DFT results

RbInCu2O4 (Amm2), on the lattice of KInCu2O4; PBEsol; largest local magnetic moment (spin contribution): 0.347 μ_B
Zr2CP (P4/mmm); PBEsol; average volume per atom: 15.5 Å³ per atom
MoSSe (P-6m2), -0.75% (0001) biaxial strain; SevenNet-0+D3(BJ) (machine-learned potential); average volume per atom: 18.4 Å³ per atom
osbornite (titanium nitride), +3% axial strain in the [001] direction; r2SCAN; average volume per atom: 9.7 Å³ per atom; vs experimental value: unstrained TiN (Fm-3m): volume 9.49 Å³/atom (diffraction)
K4PCl (R-3m); PET-OMAD-S (machine-learned potential); average volume per atom: 37.4 Å³ per atom
PdPtAsI, two-dimensional structure, isotropic in-plane strain of +1%; PBEsol; calculated bandgap energy: 0.00 eV
Ba2TiSnO6 (Amm2), +1.6% uniaxial strain along [100]; PBEsol; cell length a: 8.172 Å; b-axis lattice constant: 5.743 Å; c-axis length: 5.762 Å; ρ: 6.598 g/cm³; mean nearest-neighbor separation: 2.126 Å; minimum distance from Sn to its nearest neighbors: 2.032 Å
TiNiSi4 (F222); PET-OMat-S (machine-learned potential); average volume per atom: 13.3 Å³ per atom
Pt3Au (Cmmm); PBEsol; D(E) averaged from about 0.2 eV below to about 0.2 eV above EF: 1.163 states/eV per atom
InGa3Al2N6 (P-4m2), +3% (001) biaxial strain; MACE-MPA-0 (machine-learned potential); average volume per atom: 12.2 Å³ per atom
MoS2, sheet, +2% uniaxial strain along a shortest lattice vector; HSE06; IP: 6.34 eV
Zn3PAs (P-6m2); SevenNet-l3i5 (machine-learned potential); lowest zone-centre optic mode frequency (negative when imaginary): -41.23 cm-1
In2AlGaMg2O8 (Pm), uniaxial ε_[001] = +3%, ε⊥ = 0; PBE; elastic strain energy: 7.044 meV per atom; uniaxial stress (tension positive): 6.591 GPa
Ruddlesden–Popper Sr3Ti2O7 (I4/mmm), -0.8% axial strain in the [110] direction; PBE; cell length a: 3.925 Å; c-axis length: 20.55 Å; ρ: 4.936 g/cm³; mean nearest-neighbor separation: 2.125 Å; minimum distance from Sr to its nearest neighbors: 2.505 Å; maximum distance from Sr to its first-shell neighbors: 2.795 Å; vs experimental value: unstrained Sr3Ti2O7 (Ruddlesden-Popper n=2, I4/mmm): a = 3.899, c = 20.308 Å
TlIn3PAs3 (Amm2); PET-MAD-S 1.6 (machine-learned potential) (remark: without LO-TO splitting); top zone-centre optical mode: 287 cm-1
pyrite-type platinum diphosphide (Pa-3); PBEsol; K0: 197 GPa
RuPdTi2Ge4 (Pm); PBEsol; D(E) averaged from about 0.2 eV below to about 0.2 eV above EF: 0.639 states/eV per atom
AlBN2 (R3m), under 5 GPa pressure; PBEsol; cell length a: 2.827 Å; c-axis length: 13.94 Å; ρ: 3.398 g/cm³; mean nearest-neighbor separation: 1.633 Å; minimum distance from N to its nearest neighbors: 1.513 Å; maximum distance from N to its first-shell neighbors: 1.869 Å
hexagonal close-packed iridium; LDA; D(E) averaged from about 0.2 eV below to about 0.2 eV above EF: 1.111 states/eV per atom
Pt3Ni5Si4 (P3m1), +0.75% biaxial strain in the (10-10) plane; PET-OMat-S (machine-learned potential); average volume per atom: 12.9 Å³ per atom
GeSi3 (Pm), -1.5% biaxial strain in the (001) plane; PBE; me*: 0.33 mₑ
Al2ScN3 (P3m1), +4.5% uniaxial strain along [1-100]; r2SCAN (remark: without LO-TO splitting); top zone-centre optical mode: 816 cm-1
zirconium titanate (ZrTiO4) (P-4m2); HSE06; calculated bandgap energy: 3.84 eV; vs experimental value: ZrTiO4 (alloy, Pbcn): band gap 3.65 eV (diffuse reflectance at room temperature)
Ga2AlAs3 (P3m1); RPBE; single-crystal elastic constant C33: 125.5 GPa; single-crystal elastic constant C44: 35.16 GPa
γ'-MoC (P63/mmc); LDA; heat of formation: -0.08 eV atom⁻¹; vs experimental value: MoC (phase not stated): formation enthalpy -8.368 kJ/mol (298 K)
Sn2PtS4Se2 (P3m1), under 2 GPa pressure; PBE+D3(BJ); (V − V0)/V0: -5.056 %
MnPdGe (P-62m), spin-paired calculation; revPBE; D(E) averaged from about 0.4 eV below to about 0.4 eV above EF: 1.611 states/eV per atom
iron (Fe) (I4/mmm), +0.8% (001) biaxial strain; EAM (force field) (remark: doubtful: it relaxed to a cell whose proportions differ from the given one's by over 8%); average volume per atom: 11.9 Å³ per atom; vs experimental value: unstrained Fe (Im-3m): volume 11.70 Å³/atom (8 K, diffraction)
CuInHf2O6 (P4/mmm); SevenNet-l3i5 (machine-learned potential); heat of formation: -2.08 eV atom⁻¹
ScGe2TaO6 (Fm-3m); AM05; calculated lowest direct band-gap energy E_dir: 1.671 eV
Ca2Hg2CSe (P-6); PET-OMat-S (machine-learned potential); lowest zone-centre optic mode frequency (negative when imaginary): -64.92 cm-1
Ga6N5P (Cm); GFN1-xTB (tight binding); average volume per atom: 14.6 Å³ per atom